{"compound": "orthorhombic PtCuSbS2", "space_group": "Cmc21, No. 36", "method": "PET-OMat-S (machine-learned potential)", "remark": "without LO-TO splitting", "ω_max(Γ) [cm⁻¹]": 325}
{"compound": "Ba3SrIn4N4", "space_group": "I4mm", "method": "HSE", "ΔEf [eV atom⁻¹]": -0.34}
{"compound": "tetragonal B7N5Sb2", "space_group": "I-4m2, No. 119", "method": "r²SCAN", "ΔEf [eV atom⁻¹]": -0.17}
{"compound": "tetragonal ordered In0.4Al0.6As", "space_group": "I-4m2, No. 119", "method": "HSE", "average volume per atom [Å^3/atom]": 25.0}
{"compound": "Mg3La3Cu2AuZn3", "space_group": "Imm2", "method": "BEEF-vdW", "average volume per atom [Å^3/atom]": 22.4}
{"compound": "VS2", "space_group": "P42/mnm", "method": "r2SCAN+D3(BJ)", "average volume per atom [Å^3/atom]": 17.1}
{"compound": "rhombohedral Zn5S3SeTe", "space_group": "R3m, No. 160", "method": "BEEF-vdW", "average volume per atom [Å^3/atom]": 23.0}
{"compound": "trigonal CoNiCu", "space_group": "P3m1, No. 156", "method": "MACE-MPA-0 (machine-learned potential)", "arithmetic mean of the Voigt and Reuss shear moduli [GPa]": 80.07, "Young's modulus (Voigt–Reuss–Hill average) [GPa]": 208.0, "stiffness matrix element C11 [GPa]": 303.9, "stiffness matrix element C12 [GPa]": 122.9, "stiffness matrix element C13 [GPa]": 90.80, "stiffness matrix element C33 [GPa]": 333.2}
{"compound": "rhombohedral Sr2NiCu", "space_group": "R3m, No. 160", "system": "at the lattice parameters of Sr2AuCu", "method": "DFT-LDA", "electronic DOS in a window of about ±0.2 eV centered on the Fermi energy [states/eV per atom]": 0.751}
{"compound": "rhombohedral RbCd4P2Bi", "space_group": "R-3m, No. 166", "method": "GGA-PBEsol", "electronic DOS in a window of about ±0.2 eV centered on the Fermi energy [states/eV per atom]": 0.146, "arithmetic mean of the Voigt and Reuss shear moduli [GPa]": 15.99, "Young's modulus (Voigt–Reuss–Hill average) [GPa]": 41.94, "stiffness matrix element C11 [GPa]": 73.13, "stiffness matrix element C12 [GPa]": 29.92, "stiffness matrix element C13 [GPa]": 22.35}
{"compound": "TiNb2Mn", "space_group": "Immm", "method": "GGA-PBEsol", "remark": "without LO-TO splitting", "ω_max(Γ) [cm⁻¹]": 273}
{"compound": "rhombohedral Ga7P5As2", "space_group": "R3m, No. 160", "method": "DFT-LDA", "harmonic average of the effective mass of holes over crystal directions [mₑ]": 0.197}
{"compound": "rhombohedral MgZrN2", "space_group": "R-3m, No. 166", "system": "-2% (0001) biaxial strain", "method": "r²SCAN", "strain energy per atom [meV/atom]": 16.05, "average in-plane normal stress (+ tensile, − compressive) [GPa]": -11.34}
{"compound": "tetragonal ZrNi2Si2", "space_group": "I4/mmm, No. 139", "method": "GGA-PBEsol", "average volume per atom [Å^3/atom]": 13.4, "measured": "volume 13.61 Å³/atom (diffraction)"}
{"compound": "rhombohedral LuCuO2", "space_group": "R-3m, No. 166", "method": "MS2", "remark": "doubtful: it includes the strain energy of another functional's geometry", "ΔEf [eV atom⁻¹]": -2.42}
{"compound": "rhombohedral SrLaPSe", "space_group": "R3m, No. 160", "method": "revM06", "calculated bandgap energy [eV]": 2.93}